## Ge3N4 [P31c], +1% biaxial strain in the (10-10) plane
GGA-PBEsol results
volume: 12.6 Å³ per atom

## CsRbCu$_2$Hf$_2$N$_4$ [I$\bar{4}$2m], +1% equibiaxial strain in (001)
optB88-vdW results
volume: 19.4 Å³ per atom

## GeSiO$_4$ [P2$_1$]
GGA-PBE results
volume: 16.1 Å³ per atom

## indium scandium nitride InScN$_2$ [C2/m]
GGA-PBEsol results
volume: 11.9 Å³ per atom

## CsHgAs$_3$O$_6$ [R3]
PET-OMat-S (machine-learned potential) results
volume: 21.7 Å³ per atom

## lithium niobium bismuth oxide Li$_2$NbBiO$_6$ [R$\bar{3}$]
SevenNet-l3i5 (machine-learned potential) results
volume: 11.7 Å³ per atom

## Al$_3$P$_2$As [P3m1]
PET-OMat-S (machine-learned potential) results
volume: 21.7 Å³ per atom

## Sn4ZnSe5 [I4/mmm], at 1.5 GPa
GGA-PBEsol results
volume: 24.4 Å³ per atom

## Mo$_6$SbS$_8$ [R$\bar{3}$], +3% equibiaxial strain in (0001)
GFN1-xTB (tight binding) results
volume: 19.3 Å³ per atom

## δ2-MoN
SevenNet-l3i5 (machine-learned potential) results
volume: 10.0 Å³ per atom
observed: MoN (P63mc): volume 10.01 Å³/atom (diffraction)

## Sr$_2$Tl$_2$NP [Pmmm]
GGA-PBE results
volume: 29.4 Å³ per atom

## Cd$_4$Zn$_2$SSe$_5$ [P3m1], -1% equibiaxial strain in (0001)
r²SCAN results
volume: 25.9 Å³ per atom

## cerium cadmium copper oxide CeCdCuO$_4$ [I4mm]
SevenNet-0 (machine-learned potential) results
volume: 12.9 Å³ per atom

## As$_2$S$_3$ [C2/m]
rVV10 results
volume: 22.3 Å³ per atom
observed: As2S3 (P21/c): volume 23.14 Å³/atom (diffraction)

## Sc3InN4 [P4/mmm], +2% uniaxial strain along [100]
GGA-PBEsol results
volume: 11.7 Å³ per atom

## InGa$_2$BN$_4$ [P3m1], under 8 GPa
r²SCAN results
volume: 10.6 Å³ per atom

## PrAu2Cd [Fm-3m], (001) in-plane biaxial strain of +0.75%
GGA-PBEsol results
remark: not the ground state
volume: 21.4 Å³ per atom

## tungsten molybdenum selenide W$_3$MoSe$_{12}$ [P4mm]
GGA-PBEsol results
volume: 32.4 Å³ per atom

## AuCuSnBi intermetallic [P3m1]
GGA-PBEsol results
volume: 21.7 Å³ per atom

## cobalt tungsten phosphide CoWP [Pnma], uniaxial [010] strain of +1%
GGA-PBEsol results
volume: 11.9 Å³ per atom

## Ag3CdNiSe4 [P-43m], spins alternating (001) planes
RPBE results
volume: 26.3 Å³ per atom

## SbGaAs$_2$ [R3m]
MACE-MPA-0 (machine-learned potential) results
volume: 28.7 Å³ per atom

## B$_5$N$_2$As$_3$ [Imm2]
GGA-PBE results
volume: 10.4 Å³ per atom

## lead zirconium titanium oxide Pb$_2$ZrTiO$_6$ [Imm2]
LAK results
volume: 13.9 Å³ per atom

## alpha-Mg, under 1.5 GPa
GGA-PBE results
volume: 22.0 Å³ per atom
observed: Mg (P63/mmc) at ambient pressure: volume 23.79 Å³/atom (diffraction)

## cobalt boride CoB [Pnma], +0.8% equibiaxial strain in (001)
LDA results
volume: 7.4 Å³ per atom
observed: unstrained CoB (Pnma): volume 7.86 Å³/atom (diffraction)

## LiAuTe [Fddd]
PET-OMAD-S (machine-learned potential) results
volume: 25.4 Å³ per atom

## Ni$_3$Fe intermetallic [I4/mmm]
PET-OMat-S (machine-learned potential) results
volume: 11.0 Å³ per atom
observed: Ni3Fe (Pm-3m): volume 11.14 Å³/atom (diffraction)

## Ga$_5$P$_2$As$_2$Sb [R3m]
GFN1-xTB (tight binding) results
volume: 24.3 Å³ per atom

## Pt$_3$Zn$_3$Sn$_2$ intermetallic [Pmm2], -2% equibiaxial strain in (010)
GGA-PBE results
volume: 17.9 Å³ per atom

## Ni$_2$SeTe [P$\bar{3}$m1]
PET-OMat-S (machine-learned potential) results
volume: 17.0 Å³ per atom

## gallium aluminum antimonide GaAlSb$_2$ [R3m]
LDA results
volume: 28.3 Å³ per atom